zircon-type cerium(III) vanadate by SCAN -> volume 14.5 Å³ per atom [experiment: volume = 14.83 Å³/atom (diffraction)]
cubic Cr3Ir (Pm-3n) by BLYP -> volume 13.3 Å³ per atom [experiment: volume = 12.71 Å³/atom (diffraction)]
YCl3 (C2/m) by HSE06+D3 -> volume 29.3 Å³ per atom [experiment: volume = 31.05 Å³/atom (diffraction)]
monoclinic ZnWO4 (zinc tungsten oxide) (P2/c) by GGA-PBEsol -> volume 10.9 Å³ per atom [experiment: volume = 11.07 Å³/atom (293 K, diffraction)]
NaCl-type strontium monoxide by HSE06+D3 -> volume 16.5 Å³ per atom [experiment: volume = 17.19 Å³/atom (298 K, diffraction)]
CsCl-type CsI (Pm-3m) by r²SCAN-L -> volume 48.3 Å³ per atom [experiment: volume = 47.62 Å³/atom (diffraction)]
cubic HfMo2 (Fd-3m) by revPBE -> volume 18.3 Å³ per atom [experiment: volume = 17.97 Å³/atom (diffraction)]
Bi12GeO20 (I23) by optB86b-vdW -> volume 15.9 Å³ per atom [experiment: volume = 15.82 Å³/atom (diffraction)]
tetragonal RbPb2Br5 (I4/mcm) by GGA-PBE -> volume 35.2 Å³ per atom [experiment: volume = 32.05 Å³/atom (diffraction)]
K2Au2SnS4 (P-1) by RPBE -> volume 37.8 Å³ per atom [experiment: volume = 26.85 Å³/atom (diffraction)]
orthorhombic AgCd2GaS4 (Pmn21) by vdW-DF2 -> volume 26.1 Å³ per atom [experiment: volume = 23.30 Å³/atom (293 K, diffraction)]
tetragonal CsAg5Te3 (P42/mnm) by BEEF-vdW -> volume 29.8 Å³ per atom [experiment: volume = 27.51 Å³/atom (diffraction)]